{"formula": "hexagonal C2GaSbSc4", "sg": "P-6m2", "xc": "MACE-MPA-0 (machine-learned potential)", "volume [Å³ per atom]": 17.7}
{"formula": "orthorhombic AlC4Hf2Nb", "sg": "Pmmm", "xc": "optPBE-vdW", "volume [Å³ per atom]": 11.8}
{"formula": "orthorhombic GeHfMo", "sg": "Pnma", "case": "+4.5% (100) biaxial strain", "xc": "r²SCAN", "volume [Å³ per atom]": 18.0}
{"formula": "orthorhombic O4SnZr", "sg": "Cmmm", "xc": "r²SCAN", "volume [Å³ per atom]": 12.5}
{"formula": "rhombohedral ordered Mg0.4Zn0.6O", "sg": "R3m", "xc": "LDA", "volume [Å³ per atom]": 11.6}
{"formula": "rhombohedral Bi2Ru3Ti2", "sg": "R3m", "xc": "HSE", "volume [Å³ per atom]": 17.4}
{"formula": "zinc-blende CdS", "sg": "F-43m", "expt.": "volume 24.81 Å³/atom (diffraction)", "xc": "r²SCAN", "volume [Å³ per atom]": 25.4}
{"formula": "orthorhombic C4Hf3Nb", "sg": "Pmmm", "xc": "PET-OMAD-S (machine-learned potential)", "volume [Å³ per atom]": 11.9}
{"formula": "tetragonal IrSn2", "sg": "P42/mnm", "expt.": "IrSn2 (Fm-3m): volume 21.22 Å³/atom (diffraction)", "xc": "HSE", "volume [Å³ per atom]": 24.5}
{"formula": "trigonal Co9MoV2", "sg": "P-3m1", "xc": "HISS", "volume [Å³ per atom]": 10.4}
{"formula": "rhombohedral AsSYZn", "sg": "R-3m", "xc": "r²SCAN+D3(BJ)", "volume [Å³ per atom]": 21.6}
{"formula": "orthorhombic FSY", "sg": "Pnma", "case": "-1% (001) biaxial strain", "expt.": "unstrained FSY (P63/mmc): volume 19.75 Å³/atom (diffraction)", "xc": "GGA-PBEsol", "volume [Å³ per atom]": 19.7}